PBEsol predicts that Mn2SSe (R-3m) has a mean atomic volume of 17 Å3/atom. MACE-MPA-0 (machine-learned potential) predicts that Mg2GeSiO6 (R3) has a mean atomic volume of 10 Å3/atom. PBEsol predicts that WRe7 (Pmmm) has a mean atomic volume of 15 Å3/atom. r2SCAN predicts that Al3PAs2 (P3m1) (+1.5% biaxial strain in the (0001) plane) has a mean atomic volume of 23 Å3/atom. PBEsol predicts that WMoSiN (Pmm2) (+3% uniaxial strain along [010]) has a mean atomic volume of 13 Å3/atom. PBE predicts that BaSrHfZrO6 (P2/m) has a mean atomic volume of 15 Å3/atom. LDA gives GeSi7 (R3m) (-2% biaxial strain in the (0001) plane) a mean atomic volume of 19 Å3/atom. CHGNet 0.3.0 (machine-learned potential) gives Ba2InSbSe5 (Cmc21) (-3% biaxial strain in the (001) plane) a mean atomic volume of 31 Å3/atom. In the lab, unstrained Ba2InSbSe5 (Cmc21) shows a volume of 29.56 Å³/atom (153 K, diffraction). PBE+U gives K4V2O5 (C2/c) a mean atomic volume of 20 Å3/atom. LDA gives RuCoSi4 (P4/mmm) (at 8 GPa) a mean atomic volume of 13 Å3/atom. LDA predicts that HfPtSi2 (Pmc21) (remark: doubtful: it relaxed to a cell whose proportions differ from the given one's by over 8%) has a mean atomic volume of 16 Å3/atom. LDA gives ZrPtSe4 (P2/m) a mean atomic volume of 21 Å3/atom. EAM (force field) gives D022 TiAl3 (I4/mmm) (remark: doubtful: it relaxed to a cell whose proportions differ from the given one's by over 8%) a mean atomic volume of 17 Å3/atom. SevenNet-0 (machine-learned potential) predicts that IrIn6Si2O8 (Fm-3m) has a mean atomic volume of 16 Å3/atom. PET-OMAD-S+D3(BJ) (machine-learned potential) gives SrPbHfTiO6 (Pmmm) (+3% biaxial strain in the (001) plane) a mean atomic volume of 13 Å3/atom. SevenNet-0 (machine-learned potential) gives LuYAl2O6 (P4/mmm) (at 6 GPa) a mean atomic volume of 10 Å3/atom.